Calculated properties

compound; space group; method; clamped-ion permittivity ε∞ computed with the r2SCAN functional; expt.
Ge₃As₂P; C2/m; r2SCAN meta-GGA; 10.28; -
AgCdGaTe₃; Cm; r2SCAN meta-GGA; 9.72; -
magnesium antimonate; P4₂/mnm; r2SCAN meta-GGA; 3.82; -
ZrSnO4; P2/c; r2SCAN meta-GGA; 4.38; -
Zn₂GeSiN₄; P2₁; r2SCAN meta-GGA; 5.09; -
AgMg₂GaS₄; Pmn2₁; r2SCAN meta-GGA; 4.72; -
cuprite cuprous oxide; -; r2SCAN meta-GGA; 8.11; electronic permittivity = 6.46
stannite Cu₂HgSiTe₄; I4̄2m; r2SCAN meta-GGA; 13.61; -
In₃AlSb₄; P4̄3m; r2SCAN meta-GGA; 13.34; -
Nb₃SI₃Br₄; P3m1; r2SCAN meta-GGA; 7.53; -
Ag₂SnSeS₂; Cmc2₁; r2SCAN meta-GGA; 8.53; -
MgZn₄Te₅; P3m1; r2SCAN meta-GGA; 7.07; -